Computed values

r2SCAN+U run on Mn6O5F7 [Amm2, no. 38] finished: log moment slope with log volume = 0.20, hydrostatic bulk modulus = 116 GPa
r²SCAN run on LaNi2ZnAl4 [Immm, no. 71] finished: elastic constant (C11) = 173 GPa, elastic constant (C12) = 69.2 GPa, elastic constant (C13) = 43.2 GPa, elastic constant (C22) = 192 GPa, elastic constant (C23) = 74.3 GPa, elastic constant (C33) = 151 GPa
r²SCAN run on TiNi4Rh [F-43m, no. 216] finished: site moments (Ti) = -0.32 μB, site moments (Ni) = 0.51 μB, site moments (Rh) = 0.52 μB
r²SCAN run on K2Cd3O4 [C2/c, no. 15] finished: electron effective mass = 0.33 electron masses
r²SCAN run on AgPtScO4 [Imma] finished: electrons per atom (filled shells, Ag 4d) = 9.8, band centre from the valence band top (filled shells, Ag 4d) = -1.88 eV, electrons per atom (filled shells, Pt 5d) = 7.7, band centre from the valence band top (filled shells, Pt 5d) = -4.00 eV, electrons per atom (filled shells, Sc 3d) = 1.1, band centre from the valence band top (filled shells, Sc 3d) = -3.97 eV
r2SCAN+rVV10 run on Fr2H2Se [C2/c] finished: hole mass (at 3° from [10−1]) = 2.0 m_e, hole mass (along b) = 2.4 m_e, hole mass (at 3° from [101]) = 2.5 m_e
r²SCAN run on Sc4AsSeS2 [P2/m] finished: electrons per atom (filled shells, Se 4p) = 4.8, band centre from the Fermi level (filled shells, Se 4p) = -4.90 eV, electrons per atom (filled shells, S 3p) = 4.8, band centre from the Fermi level (filled shells, S 3p) = -5.63 eV
r2SCAN+U run on Li4Mn3Sn(PO4)4 [Pm, no. 6] finished: sizes of spin moments (with spin-orbit coupling, Mn) = 4.22 μB, net spin moment (with spin-orbit coupling) = 5.00 μB per formula unit
r²SCAN run on AgGa9Al2 [C2/m] finished: wavelength (dip in reflectance) = 700 nm, reflectance (dip in reflectance) = 80 %
r²SCAN run on LiSr2TcH6 [P-3m1, no. 164] finished: nearest neighbours (Tc–H) = 1.81 Å, nearest neighbours (Li–H) = 1.99 Å, nearest neighbours (Sr–H) = 2.67 Å
r²SCAN run on NiRu2Ga3 [Cmmm, no. 65] finished: resistivity times mean free path along worst axis = 22.0 ×10⁻¹⁶ Ω m²
r2SCAN+U run on MgMn3CrO8 [Cm, no. 8] finished: mean Bader charge (Mg) = 1.76 e, mean Bader charge (Mn) = 1.93 e, mean Bader charge (Cr) = 1.85 e, mean Bader charge (O) = -1.17 e
r²SCAN run on Cd3(BO3)(PO4) [Pna21] finished: mean Bader charge (Cd) = 1.39 e, mean Bader charge (B) = 2.41 e, mean Bader charge (P) = 3.86 e, mean Bader charge (O) = -1.49 e
r²SCAN run on La2PtZn3Al4 [P-4m2, no. 115] finished: reflectance (450 nm) = 53 %, reflectance (550 nm) = 56 %, reflectance (633 nm) = 57 %, reflectance (650 nm) = 56 %
r²SCAN run on Hf2ZrNi4As4 [Pm, no. 6] finished: resistivity times mean free path along worst axis = 176 ×10⁻¹⁶ Ω m²
r²SCAN run on PbBiO(PO4) [P-1, no. 2] finished: electron density of states mass = 0.91 m_e, effective density of conduction states at 300 K = 2.2e+19 per cm³, distance to the next conduction band = 0.39 eV, hole mass = 3.4 m_e, hole density of states mass = 5.4 m_e, effective density of valence states at 300 K = 3.1e+20 per cm³
r2SCAN+rVV10 run on AgCrP2Se6 [C2, no. 5] finished: electron mass (along b) = 1.6 m_e, electron mass (at 9° from the normal to the ab plane) = 2.0 m_e, electron mass (at 9° from a) = 5.7 m_e
r²SCAN run on ScAg2Al [P6_3/mmc, no. 194] finished: field gradient Vzz (Sc) = -1.57 ×10²¹ V/m², field gradient's asymmetry (Sc) = 0.00, quadrupole coupling size (Sc) = 8.35 MHz, highest NQR line (Sc) = 1.79 MHz, field gradient Vzz (Ag) = -0.78 ×10²¹ V/m², field gradient's asymmetry (Ag) = 0.00
r²SCAN run on LiAuF2 [R-3m, no. 166] finished: nearest neighbours (Li–F) = 2.01 Å, nearest neighbours (Au–F) = 2.07 Å
HSE06 run on Li2O2 [P-6m2, no. 187] finished: calculated least direct gap = 4.50 eV, calculated band gap with spin-orbit coupling = 3.91 eV; vs observed: Li2O2 (P63/mmc): optical gap 3.0 eV (powder, 295 K, UV/Vis diffuse reflectance)
r²SCAN run on RaMnPoO6 [P312, no. 149] finished: electron density of states mass = 0.93 m_e, effective density of conduction states at 300 K = 2.3e+19 per cm³, distance to the next conduction band of its spin = 0.64 eV, hole mass = 23 m_e, hole density of states mass = 16 m_e, effective density of valence states at 300 K = 1.6e+21 per cm³
r²SCAN run on Ir4PdGa5 [P4/mmm, no. 123] finished: shear modulus = 67.3 GPa, Young's modulus = 183 GPa, Poisson ratio = 0.36, density = 14.5 g/cm³, hydrostatic bulk modulus = 219 GPa, universal anisotropy index = 0.91
r2SCAN+U run on Na2MnP5O15 [P2_1/m, no. 11] finished: elastic constant (C44) = 17.4 GPa, elastic constant (C55) = 23.8 GPa, elastic constant (C66) = 33.0 GPa, elastic constant (C15) = -14.5 GPa, elastic constant (C25) = -5.4 GPa, elastic constant (C35) = -3.6 GPa
HSE06 run on PbCuScSe3 [Cmcm] finished: calculated least direct gap = 1.86 eV, calculated band gap with spin-orbit coupling = 1.22 eV, calculated least direct gap with spin-orbit coupling = 1.68 eV